According to LDA, the MoSn2 (0001) surface (P6_222, No. 180) (film thickness 12.3 Å) (remark: doubtful: it includes the strain energy of another functional's geometry) has a specific surface energy of 1.4 J/m^2.

According to PBEsol, the TiTaS2 (100) surface (Imm2, No. 44) (film thickness 8.2 Å) has an electron work function of 3.9 eV.

According to PBEsol, a Hg atom occupying a Zn lattice site in Ba2ZnSb2 (C2/c, No. 15) (1 out of 6) has an a of 9.975 angstrom, a unit-cell edge length b of 14.07 angstrom, a cell parameter along the c axis of 6.960 angstrom, a mean dopant–neighbour distance over the 4 closest atoms of 2.883 angstrom and a relative variation of the volume per atom of 1.130 %.

At the PBEsol level, SnGeSi4N8 (Pm) shows a bulk modulus B of 190 GPa.

At the WC level, a Ba atom occupying a Sr lattice site in SrAl4 (I4/mmm, No. 139) (1 out of 5) shows an electronic density of states near the Fermi level (within about 0.4 eV) of 0.298 states/eV per atom.

At the PBEsol level, a nanosheet of ordered W0.5Mo0.5Se2 (C2/m, No. 12) (1-layer slab) shows an IP of 5.3 eV.

According to PBEsol, Ge substituting for Si (next to 3 Co, 1 Ni and 6 Si) in CoNi2Si6 (P-3m1) (1 in 24) has an a of 3.776 angstrom, a cell parameter along the c axis of 9.344 angstrom, a mean dopant–neighbour distance over the 10 closest atoms of 2.547 angstrom and a relative variation of the volume per atom of 0.723 %.

At the PBEsol level, a neutral As-on-P antisite in ordered GaAs0.75P0.25 (P-43m, No. 215) (32-atom simulation cell) shows an average outward movement of the atoms coordinating the defect site of 0.069 angstrom and a maximum change in position of a host atom of 0.069 angstrom.

At the r2SCAN+rVV10 level, a nanosheet of BiSbTe3 (R3m, No. 160) (2 layers thick) shows a directional harmonic mean hole mass ⟨1/m_h*⟩⁻¹ of 0.462 m₀.

At the PBEsol level, the Th2Ga (100) surface (I4/mcm, No. 140) (film thickness 11.2 Å) shows a specific surface energy of 1.6 J/m^2.

At the PBEsol level, niobium tetratelluride (P4/mcc, No. 124) shows a volume per atom of 29 Å3/atom. As measured, it has a volume of 28.88 Å³/atom (diffraction).

At the PBE+D3(BJ) level, the InAl2 (10-10) surface (P-3m1, No. 164) (film thickness 15.9 Å) shows a theoretical energy band gap of 0.0 eV.

At the PBEsol level, the Li2TaNbO6 (010) surface (Amm2, No. 38) (film thickness 9.8 Å) shows an IP of 7.6 eV.

At the PBE level, the (11-20) surface of Ga3P2As (P3m1) (5.8 Å film) shows a conduction band minimum below the vacuum level of 5.0 eV.

At the PBEsol level, marcasite FeTe2 (Pnnm) shows an electronic density of states near the Fermi level (within about 0.2 eV) of 0.106 states/eV per atom.

At the PBE level, a neutral As self-interstitial in Pd5InAs (P4/mmm, No. 123) (28-atom cell, μ_i = μ_i(pure element)) (remark: doubtful: it includes the strain energy of another functional's geometry) shows an energy of formation of 2.9 eV.